DFT results

Pd2PtCu (P42/mmc); DFT-r2SCAN; Cu d-band centre (occupied states only) -2.02 eV
LuFe2Co3 (P6/mmm); DFT-r2SCAN; density 9.30 g/cm3; formation energy with respect to competing phases 48 meV/atom; cohesive energy of the solid 4.81 eV per atom; DOS at E_F 0.48 per eV per atom
RbAgS2 (P4/mbm); r2SCAN+rVV10; V/N 26.0 A^3/atom
ZnIn2Te4 (I-4); HSEsol; calculated E_g (direct) 1.71 eV; calculated band gap in the presence of spin-orbit coupling 1.39 eV; density 5.82 g/cm3; formation energy with respect to competing phases -17 meV/atom [lab value: smallest direct gap = 1.87 eV (reflectivity), band gap = 1.4 eV (roughly, a direct gap, at an unstated temperature, by optical absorption), density = 5.83 g/cm³ (defect chalcopyrite)]